Within isotropic Eliashberg theory in r2SCAN, RuScSi (Pnma) (spin-orbit: if heavy) is found to have a superconducting critical temperature T_c from the isotropic Eliashberg equations of 4.3 K. In experiments on it, the superconducting temperature is 2.35 K (with a transition spread from 2.0 to 2.9 K, from the heat capacity's jump, on a polycrystal).
Ti4MgN5 (Immm) was studied in isotropic Eliashberg theory in PBEsol, where its superconducting critical temperature T_c from the isotropic Eliashberg equations equals 5.8 K.
GaGeO2 (R3m) was studied in isotropic Eliashberg theory in r2SCAN, where its superconducting critical temperature T_c from the isotropic Eliashberg equations equals 5.1 K.
Within isotropic Eliashberg theory in r2SCAN, Pd4K2P3 (I-4m2) is found to have a superconducting critical temperature T_c from the isotropic Eliashberg equations of 11.2 K.
Within isotropic Eliashberg theory in r2SCAN, InZn2Zr2 (Cmmm) is found to have a superconducting critical temperature T_c from the isotropic Eliashberg equations of 0.0 K.
Ti3CaN4 (R-3m) was studied in isotropic Eliashberg theory in r2SCAN, where its superconducting critical temperature T_c from the isotropic Eliashberg equations equals 4.2 K.
Within isotropic Eliashberg theory in PBEsol, Nb3MoSe8 (Pm) is found to have a superconducting critical temperature T_c from the isotropic Eliashberg equations of 12.2 K.
LaPd5 (P6/mmm) was studied in isotropic Eliashberg theory in PBEsol, where its superconducting critical temperature T_c from the isotropic Eliashberg equations equals 1.2 K.
TaV2C (P4/nmm) was studied in isotropic Eliashberg theory in PBEsol, where its superconducting critical temperature T_c from the isotropic Eliashberg equations equals 2.0 K.
Within isotropic Eliashberg theory in r2SCAN, Ru2CaSi2 (I4/mmm) is found to have a superconducting critical temperature T_c from the isotropic Eliashberg equations of 0.0 K.
Within isotropic Eliashberg theory in r2SCAN, Mg8Ca (I4/mmm) is found to have a superconducting critical temperature T_c from the isotropic Eliashberg equations of 0.0 K.
ZnHo5Se4 (I4/m) was studied in isotropic Eliashberg theory in r2SCAN, where its superconducting critical temperature T_c from the isotropic Eliashberg equations equals 0.0 K.
TiNb5C5 (C2/m) was studied in isotropic Eliashberg theory in PBEsol, where its superconducting critical temperature T_c from the isotropic Eliashberg equations equals 0.6 K.
Within isotropic Eliashberg theory in r2SCAN, InNi2Sc2 (P4/mbm) is found to have a superconducting critical temperature T_c from the isotropic Eliashberg equations of 0.0 K.
rock-salt yttrium arsenide (Fm-3m) was studied in isotropic Eliashberg theory in r2SCAN, where its superconducting critical temperature T_c from the isotropic Eliashberg equations equals 0.0 K.
La4Mg (I4/m) was studied in isotropic Eliashberg theory in PBEsol, where its superconducting critical temperature T_c from the isotropic Eliashberg equations equals 7.1 K.